DFT results

Q: What does MACE-MPA-0 (machine-learned potential) give for rhombohedral CdZnTi2O6 (cadmium zinc titanium oxide) (space group #146)?
A: The lowest zone-center optical phonon frequency (negative if imaginary) is 113.3 cm^-1.

Task: estimate the SevenNet-0 (machine-learned potential) result for tetragonal BaLaMn2Sb4 (barium lanthanum manganese antimonide) (space group #107).
Answer: mean atomic volume 28.8 Å³/atom

Q: What does MACE-MPA-0 (machine-learned potential) give for CdFe4P4S (space group I4/mmm)?
A: The Hill shear modulus is 14.99 GPa, the Young's modulus (Voigt–Reuss–Hill average) is 40.70 GPa, the C11 is 67.92 GPa, the C12 is 8.61 GPa, the C13 is 59.47 GPa and the C33 is 168.6 GPa.

Q: What does DFT-PBE give for rhombohedral intermetallic TiTaCo8Cu2 (space group #160) (-3% [0001] uniaxial strain, lateral dimensions fixed)?
A: The DOS within ~0.4 eV of EF is 1.213 states/eV per atom, the spin polarisation near the Fermi level is -46.06 % and the largest local spin magnetic moment μ_spin is 0.989 μB.

Task: estimate the SevenNet-0 (machine-learned potential) result for trigonal Zn2SeTe (space group #156).
Answer: Hill shear modulus 14.30 GPa, Young's modulus (Voigt–Reuss–Hill average) 38.86 GPa, C11 65.98 GPa, C12 38.67 GPa, C13 30.31 GPa and C33 83.29 GPa

Q: What does PET-OMAD-S+D3(BJ) (machine-learned potential) give for a 2D slab of PdPtSe2S2 (uniaxial Δa/a0 = +1.5%, with a the shortest lattice vector) (remark: without LO-TO splitting)?
A: The highest Γ-point phonon frequency is 425 cm^-1.

Q: What does WC give for TiNb (space group Cmmm)?
A: The DOS within ~0.2 eV of EF is 1.655 states/eV per atom and the ⟨vF⟩ is 3.718 10⁵ m/s.

Q: What does DFT-PBEsol give for triclinic InGa3Al2P2As4 (space group #1) (-1% uniaxial strain parallel to [100])?
A: The hole eff. mass (directional harmonic avg.) is 0.179 m_0, the strain energy Es is 0.765 meV/atom and the uniaxial stress σ (positive in tension) is -1.076 GPa.

Q: What does PET-OMat-S (machine-learned potential) give for ZnMn2Se4 (space group Fd-3m)?
A: The mean atomic volume is 21.8 Å³/atom.

Task: estimate the PET-MAD-S 1.6 (machine-learned potential) result for Ga4ScAlN6 (space group Cm) (-3.6% uniaxial strain along [001]).
Answer: strain energy Es 10.71 meV/atom and uniaxial stress σ (positive in tension) -7.928 GPa

Task: estimate the MACE-MPA-0+D3(BJ) (machine-learned potential) result for tetragonal Sn2CO2 (space group #119) (remark: doubtful: the cell is unstable against strain in DFT).
Answer: bulk modulus K 85 GPa

Task: estimate the DFT-PBE result for SnSiO4 (space group P21).
Answer: E_form -2.05 eV/atom

Q: What does DFT-PBE give for cubic strontium titanate (space group #221) (biaxial ε∥ = -4.5%, (111) plane)?
A: The effective mass of electrons is 0.51 m_0.
Experiment gives SrTiO3 (Pm-3m) an electron mass of 1.8 mₑ (roughly, a density-of-states mass, at light doping, below 9 K, from the electronic specific heat, on Nb-doped single crystals).

Task: estimate the DFT (r2SCAN) result for monoclinic Ta2Nb4S15 (tantalum niobium sulfide) (space group #8).
Answer: mean first-shell distance ⟨R⟩ for the S site 2.487 Å

Q: What does DFT (r2SCAN) give for trigonal Al5InSb6 (aluminum indium antimonide) (space group #157) (remark: without LO-TO splitting)?
A: The highest Γ-point phonon frequency is 318 cm^-1.

Task: estimate the DFT-PBEsol result for trigonal Fe6Al2SnSi3 (iron aluminum tin silicide) (space group #156).
Answer: E_form -0.30 eV/atom